crystal & symmetry & system & method & remark & result & measured \\
\hline
Nb$_4$CN$_3$ & Imm2, #44 & [010] axis strained uniaxially by +1.2% & DFT-PBEsol & - & longest C–neighbour distance in the first coordination sphere 2.228 angstrom; average transverse strain -0.200 % & - \\
Ge$_2$Si$_3$ & Cm, #8 & under 3 GPa & GFN1-xTB (tight binding) & doubtful & electron effective mass 0.32 mₑ & - \\
Cd$_6$SSe$_5$ & P3m1, #156 & - & DFT-PBE & - & mean atomic volume 29 Å³/atom & - \\
aluminum niobate & Cmmm, #65 & +1.6% isotropic strain within the (010) plane & DFT-PBE & without LO-TO splitting & highest Γ-point phonon frequency 769 1/cm & - \\
FePtNi & P3m1, #156 & +2% isotropic strain within the (0001) plane & DFT (LDA) & - & density of states within about 0.2 eV of the Fermi energy 0.971 states/eV per atom; average band velocity magnitude at E$_F$ 3.623 10⁵ m/s; near-E$_F$ spin polarization -55.84 %; largest on-site spin moment 2.729 μ_B & - \\
orthorhombic silver sulfate & Fddd, #70 & (100) biaxial strain, ε$_∥$ = -3%, ε$_⊥$ = 0 & HSE06@PBE & - & theoretical band gap 3.0 eV & unstrained Ag2SO4 (orthorhombic, Fddd): band gap 3.86 eV (powder, 300 K, UV-vis-NIR diffuse reflectance) \\
HfTi$_3$N$_4$ & Cmmm, #65 & - & DFT-PBEsol & - & longest Hf–neighbour distance in the first coordination sphere 2.180 angstrom & - \\
Cs$_2$RbBiF$_6$ & Fm$\bar{3}$m, #225 & - & PBE0@PBE & - & theoretical lowest direct bandgap 7.054 eV & - \\
Al$_2$PAs & P3m1, #156 & fixed Ga$_2$PAs cell & DFT-PBE & - & c$_{33}$ 153.0 GPa; c$_{44}$ 34.43 GPa; VRH Poisson's ratio 0.260; polycrystalline longitudinal sound velocity 6.583 km/s; transverse wave speed c$_T$ in a polycrystalline solid 3.751 km/s; elastic-constant Debye temperature T$_D$ 441.4 K & - \\
h-BN & P63/mmc & -1% biaxial strain in the (0001) plane & rev-vdW-DF2 & - & relative change in the (0001) interplanar spacing -0.159 % & - \\
FeMn2CSn & P4/mmm & at 2 GPa & DFT-PBE & - & mean atomic volume 12 Å³/atom & - \\
TiSiC$_2$ & P6$_3$mc, #186 & - & DFT-PBEsol & - & lowest zone-center optical phonon frequency (negative if imaginary) 103.2 1/cm & - \\
MoSi2-type AlAu$_2$ & - & - & DFT (r2SCAN) & without LO-TO splitting & highest Γ-point phonon frequency 194 1/cm & - \\
manganese telluride & Fm$\bar{3}$m, #225 & AFM, alternating (111) planes & hybrid DFT (HSE06) & - & largest on-site spin moment 4.367 μ_B & MnTe (NiAs type, P63/mmc): ordered moment 5 μB (for Mn) \\
TlSbPF & R3m, #160 & [1$\bar{1}$00] axis strained uniaxially by -0.75% & rev-vdW-DF2 & - & average transverse strain 0.382 % & - \\
CsYZr$_2$O$_6$ & P4/mmm, #123 & - & PET-OMat-S (machine-learned potential) & without LO-TO splitting & highest Γ-point phonon frequency 775 1/cm & - \\
Ti$_2$NiSi$_6$ & I4/mmm, #139 & - & PET-OMat-S (machine-learned potential) & without LO-TO splitting & highest Γ-point phonon frequency 375 1/cm & - \\
Sn2GeSe6 & C2/m & +2.4% biaxial strain in the (001) plane, other dimensions held & PBE+D3(BJ) & - & strain energy 7.350 meV atom⁻¹; average in-plane stress (σ$_{xx}$ + σ$_{yy}$)/2 (tensile > 0) 1.908 GPa & - \\
WTiP$_2$Cl$_2$ & P$\bar{6}$m2, #187 & - & DFT (LDA) & - & density of states within about 0.2 eV of the Fermi energy 0.787 states/eV per atom & - \\
Ta$_2$NbV$_3$N$_6$ & P$\bar{6}$, #174 & +1% isotropic strain within the (0001) plane & vdW-DF-C09 & doubtful: the average over energy may be far from the value at the Fermi level itself, and can even change the other way & density of states within about 0.4 eV of the Fermi energy 0.239 states/eV per atom & - \\
B$_2$NP & P$\bar{6}$m2, #187 & - & r²SCAN+rVV10 & - & lowest zone-center optical phonon frequency (negative if imaginary) -200.7 1/cm & - \\
HfTi2NiSi4 & Pm & - & DFT-PBEsol & - & lattice parameter a 5.050 angstrom; unit-cell parameter b 3.682 angstrom; cell length c 6.239 angstrom; density ρ 6.428 g/cm³; average nearest-neighbor distance 2.438 angstrom; β (conventional cell) 97.56 deg & - \\
TiW$_4$Ru$_5$ & P4/mmm, #123 & (001) biaxial strain, ε$_∥$ = +2.4%, ε$_⊥$ = 0 & DFT (r2SCAN) & - & density of states within about 0.2 eV of the Fermi energy 0.866 states/eV per atom; strain energy 32.86 meV atom⁻¹; average in-plane stress (σ$_{xx}$ + σ$_{yy}$)/2 (tensile > 0) 14.43 GPa & - \\
Pd$_5$Ga$_3$ & Pbam, #55 & - & DFT-PBE & - & E$_{form}$ -0.6 eV per atom & - \\
InAlN$_2$ & R3m, #160 & [0001] axis strained uniaxially by +1.6% & PBE+D3 & - & mean atomic volume 13 Å³/atom & - \\
LiBiSe$_3$ & R$\bar{3}$c, #167 & - & DFT-PBEsol & without LO-TO splitting & highest Γ-point phonon frequency 392 1/cm & - \\
Hf$_6$S$_{10}$TeSe & - & isolated sheet, biaxial strain ε$_∥$ = +3% & hybrid DFT (HSE06) & - & IP 6.4 eV & - \\
cubic antiperovskite lithium oxychloride & - & +0.75% isotropic strain within the (111) plane & DFT (LDA) & - & mean electronic dielectric constant ε$_∞$ 3.244 & - \\
SnSi4C5 & P3m1 & - & GW (G0W0 from PBE) & - & theoretical lowest direct bandgap 3.390 eV & - \\
hexagonal La2O3 & P-3m1 & +0.8% biaxial strain in the (0001) plane & PET-OMAD-S (machine-learned potential) & doubtful: it relaxed to a cell whose proportions differ from the given one's by over 8% & mean atomic volume 16 Å³/atom & unstrained La2O3 (Ia-3): volume 18.62 Å³/atom (diffraction) \\
ScAlTe$_2$H$_2$ & Pmm2, #25 & under 4 GPa & DFT (r2SCAN) & - & density of states within about 0.2 eV of the Fermi energy 0.179 states/eV per atom & - \\
CuAl2-type CuIn$_2$ & I4/mcm, #140 & - & DFT-PBE & - & density ρ 7.933 g/cm³; average nearest-neighbor distance 2.817 angstrom; lattice parameter a 6.690 angstrom; cell length c 5.484 angstrom; average distance from the Cu site to its 10 nearest neighbors 2.832 angstrom & - \\